First-principles data

We ran HSE06 on A15 PtV₃ (Pm-3n) (external pressure of 1.5 GPa) and found that its computed band gap Eg is 0.00 eV. Experiment gives PtV3 (A15, Pm-3n) at ambient pressure a band gap of 0 eV (a metal, no gap).
We ran r2SCAN+SOC on GaCo₂Ta (P4/mmm) and found that its computed band gap Eg is 0.00 eV.
We ran HSE06 on AlNb₂N (P6₃/mmc) (under biaxial strain of +1.2% in the (10-10) plane) and found that its computed band gap Eg is 0.00 eV.
When RuMg₂H₆ (Fm-3m) (uniaxial [111] strain of -2%) is calculated with B1WC, the computed band gap Eg is 4.40 eV.
We ran WC on Sn₂MoNb₅ (P-4m2) (under biaxial strain of -3% in the (001) plane) and found that its computed band gap Eg is 0.00 eV.
When MnN2Se2 (P-3m1) is calculated with PBEsol+SOC, the computed band gap Eg is 0.00 eV.
We ran HSE06 on distorted-rutile niobium dioxide (I4₁/a) (under biaxial strain of +1% in the (001) plane) and found that its computed band gap Eg is 1.39 eV. As measured, unstrained NbO2 (I41/a) has a band gap of 0.88 eV.
We ran SOGGA on Nb₆HfC₂N₅ (Imm2) and found that its computed band gap Eg is 0.00 eV.
When Cu₂YSb (P6₃/mmc) is calculated with HSE06, the computed band gap Eg is 0.00 eV.
When C₁₇H₁₃F₃O₅S (P-1) is calculated with HISS, the computed band gap Eg is 2.47 eV.
We ran HSEsol on TiCu₂MgS₄ (I-4) and found that its computed band gap Eg is 2.06 eV.
We ran r2SCANh on Hg₄Pb₄S₇Se (P3m1) and found that its computed band gap Eg is 0.67 eV.
When Hg2Zn3S2Te3 (R3m) (+1.5% uniaxial strain along [1-100]) is calculated with r2SCAN, the computed band gap Eg is 0.00 eV.
When CuMg₇O₈ (R-3m) (external pressure of 10 GPa) is calculated with r2SCAN, the computed band gap Eg is 0.00 eV.
We ran r2SCAN-L on RuPd2NiSi4 (Pm) (+0.5% uniaxial strain along [010]) and found that its computed band gap Eg is 0.00 eV.
When AlAgGeS₄ (C2) is calculated with HSE06, the computed band gap Eg is 2.53 eV.
We ran RS-DDH on Na2ZnBr2I2 (P1) (on the lattice of Ag2ZnBr2I2) and found that its computed band gap Eg is 5.31 eV.
When RuCo2Ni2Si10 (R3m) (-3.6% biaxial strain in the (0001) plane) is calculated with HSE06, the computed band gap Eg is 0.00 eV.
We ran LDA on mercurous iodide (F-43m) (external pressure of 0.5 GPa) and found that its computed band gap Eg is 0.00 eV. When HgI (I4/mmm) is measured, the band gap is 2.37 eV (at 300 K, by optical absorption, on a single crystal).
When Ni₂CoWGe₂ (P4mm) (lattice parameters set to WPdNi₂Ge₂ values) is calculated with HSE06, the computed band gap Eg is 0.00 eV.
When SnCaCl₄ (C2/m) is calculated with r2SCAN+rVV10, the computed band gap Eg is 3.20 eV.
We ran r2SCAN on La2Cu2O5 (Pbam) (-0.8% biaxial strain in the (100) plane) and found that its computed band gap Eg is 0.00 eV.
We ran GAM on Hg3Zn3SSe5 (P3m1) (+3.6% biaxial strain in the (0001) plane, other dimensions held) and found that its computed band gap Eg is 0.00 eV.
When BeZnSnGeP4 (Ama2) is calculated with HSEsol, the computed band gap Eg is 0.65 eV.
We ran r2SCAN on MoNi3 (R-3m) and found that its computed band gap Eg is 0.00 eV.
We ran HSE06 on copper vanadium selenide (Pmn2₁) and found that its computed band gap Eg is 0.76 eV.
We ran HSE06+D3(BJ) on SnTe2 (R-3m) and found that its computed band gap Eg is 0.00 eV.
We ran HSE06 on PbZnPt₃Sb (P1) and found that its computed band gap Eg is 0.00 eV.
When ordered Si₀.₅Sn₀.₅ (P-3m1) (uniaxial [11-20] strain of -2%) is calculated with HSE06 (remark: doubtful), the computed band gap Eg is 0.71 eV.
We ran r2SCAN on InCuMn₂ (F-43m) and found that its computed band gap Eg is 0.00 eV.
We ran HSEsol on Pt2Si (I4/mmm) and found that its computed band gap Eg is 0.00 eV.
When Bi2Si2O7 (C2/m) (+1% biaxial strain in the (001) plane, other dimensions held) is calculated with evGW0@r2SCAN, the computed band gap Eg is 3.95 eV.